According to HSE06, Magnéli phase V₉O₁₇ ((001) biaxial strain, ε = -0.75%) (remark: doubtful: the cells may differ in a second way, such as a distortion that only some of them made, so their differences needn't come from the stated change) has a theoretical band gap of 0.5 eV. At the HSE06 level, Sr₅Bi₂OSe in P4/mmm shows a theoretical band gap of 1.5 eV. According to LAK, VPO₅ (vanadyl phosphate) in P4/nmm (input structure in space group P4/nmm) has a theoretical band gap of 1.7 eV. At the HSE06 level, Ba₂LuBiO₆ in P4/mmm (P4/mmm ordered phase, 67% dissimilar pairs) shows a theoretical band gap of 1.7 eV. According to HSE06, Pb₂SiO₄ (lead orthosilicate) in Pnma (at 7.5 GPa) has a theoretical band gap of 4.1 eV. At the HSE06 level, SnTe (tin telluride) in Pnma ([010]–[001] shear strain: +3.6%) shows a theoretical band gap of 0.5 eV. In the lab, unstrained SnTe (Fm-3m) shows a band gap of 0.2 eV. At the HSE06 level, KLiNb₂O₆ in R3 shows a theoretical band gap of 5.6 eV. At the PBEsol level, Ba₄Sn₂As₅ in P2/m shows a theoretical band gap of 0.0 eV. According to HSE06, NbW₂MoS₈ in P3m1 (ε_[11̄00] = -2.4%, uniaxial) has a theoretical band gap of 0.0 eV. At the r2SCAN+SOC level, W₃Ru₃AgAl in Pmm2 shows a theoretical band gap of 0.0 eV. At the optB88-vdW level, γ-gallium selenide (+1.5% axial strain along [112̄0] at fixed cross-section) shows a theoretical band gap of 0.8 eV. Experimentally, unstrained GaSe (R3m) has a band gap of 2.1 eV (Photoluminescence). At the v2-sregTM level, CaZrO3 in R-3c shows a theoretical band gap of 4.1 eV. According to HSE06, CaAu₄Sb₂ in R3̄m has a theoretical band gap of 0.0 eV. At the HSE06 level, SnPb₄Se₅ in R3̄m (ε_[11̄00] = -2.4%, uniaxial) shows a theoretical band gap of 0.3 eV. At the LDA level, Al₄GaNP₄ in Imm2 (ε_[001] = -2%, uniaxial) shows a theoretical band gap of 0.5 eV. At the HSE06 level, NpSbTe in P4/nmm shows a theoretical band gap of 0.0 eV. At the HSE06 level, Cu3BiS4 in I-42m shows a theoretical band gap of 0.0 eV. According to r2SCAN+SOC, Pb₂Ge₃C in P3m1 (with the lattice vectors of Sn₂Ge₃C) has a theoretical band gap of 0.0 eV. At the vdW-DF2 level, In₇GaAs₄Bi₄ in Pm shows a theoretical band gap of 0.0 eV. According to vdW-DF2, AgInSe2 in P42/m (+1% uniaxial strain along [100]) has a theoretical band gap of 2.1 eV. Measurements on unstrained AgInSe2 (I-42d) find a band gap of 1.18 eV. According to AM05, TaAs2 in C2/m (-1.5% uniaxial strain along [010]) has a theoretical band gap of 0.0 eV. At the HSE12s level, RhPd3 in Pmmm shows a theoretical band gap of 0.0 eV. At the DD-RSH-CAM level, C₄H₁₂Cl₂CoN₂₀ in P4nc (at 16 GPa) shows a theoretical band gap of 5.3 eV. At the rMGGAC level, C₇H₈N₄O in P2₁ shows a theoretical band gap of 3.9 eV.